According to GFN1-xTB (tight binding), 3R-tungsten disulphide (No. 160) (+1.5% biaxial strain in the (0001) plane) (remark: doubtful: it relaxed to a cell whose proportions differ from the given one's by over 8%) has a volume of 17.4 Å³ per atom. Experimentally, unstrained WS2 (R3m) has a volume of 17.74 Å³/atom (diffraction). According to r2SCAN+D3(BJ), TeP2O6F2 (P-3) (-1% biaxial strain in the (0001) plane) has a volume of 14.1 Å³ per atom. At the PET-OMAD-S (machine-learned potential) level, rock-salt quicklime (No. 225) (-1% biaxial strain in the (111) plane) shows a volume of 13.3 Å³ per atom. In the lab, unstrained CaO (Fm-3m) shows a volume of 13.95 Å³/atom (298 K, diffraction). At the DFT (r2SCAN) level, trigonal AuSnSb (No. 156) shows a volume of 24.9 Å³ per atom. At the DFT (PBEsol) level, cubic Fr₂MnI₆ (No. 225) shows a volume of 40.2 Å³ per atom. At the hybrid DFT (HSE06) level, orthorhombic BaPtInSn₂ (No. 44) (+0.8% biaxial strain in the (001) plane) shows a volume of 27.2 Å³ per atom. According to HISS+SOC, trigonal MgCd₂HgTe₄ (No. 156) has a volume of 34.4 Å³ per atom. According to PBEsol0, trigonal Ca₃Hf₂PbO₉ (No. 164) has a volume of 13.7 Å³ per atom. According to hybrid DFT (HSE06), Ti6CN5 (P-31m) has a volume of 9.4 Å³ per atom. According to HISS, monoclinic GaGe (No. 8) has a volume of 20.8 Å³ per atom. According to DFT (r2SCAN), Cs2KInCl6 (R-3) has a volume of 33.0 Å³ per atom. At the DFT (r2SCAN) level, HfZr5Ga3N3 (Cm) shows a volume of 16.0 Å³ per atom. According to BEEF-vdW, tetragonal HfZrN₂O (No. 107) (+1.5% uniaxial strain along [110]) has a volume of 17.9 Å³ per atom. At the SOGGA level, tetragonal zinc silicon nitride (No. 122) shows a volume of 10.2 Å³ per atom. At the PET-OMat-S (machine-learned potential) level, M'-gadolinium tantalate (-2% biaxial strain in the (001) plane) shows a volume of 12.6 Å³ per atom. In the lab, unstrained GdTaO4 (P2/c) shows a volume of 12.61 Å³/atom (diffraction). At the hybrid DFT (HSE06) level, Pb7S2Se2Te3 (C2/m) shows a volume of 30.7 Å³ per atom. According to CHGNet 0.3.0 (machine-learned potential), monoclinic LiSnBr₃ (No. 11) has a volume of 33.0 Å³ per atom. According to optB86b-vdW+U, ceria (cerium dioxide) (-2.4% biaxial strain in the (001) plane) has a volume of 13.2 Å³ per atom. In experiments on unstrained CeO2 (Fm-3m), the volume is 13.18 Å³/atom (298 K, diffraction). At the PET-OMat-S (machine-learned potential) level, trigonal Cr₇Al₂ (No. 164) shows a volume of 12.5 Å³ per atom. At the DFT (PBEsol) level, monoclinic Zr₃Pt₆Fe₂Co (No. 12) shows a volume of 15.0 Å³ per atom. According to rVV10, La2SeF2Cl2 (R-3m) (-2.4% uniaxial strain along [1-100]) has a volume of 22.7 Å³ per atom. According to rev-vdW-DF2, NaCuC2 (P4/mmm) has a volume of 17.3 Å³ per atom. According to MACE-MPA-0 (machine-learned potential), La2AuCu (Fm-3m) has a volume of 26.0 Å³ per atom. At the hybrid DFT (HSE06) level, trigonal TaCo₂Sb₂ (No. 164) shows a volume of 20.8 Å³ per atom.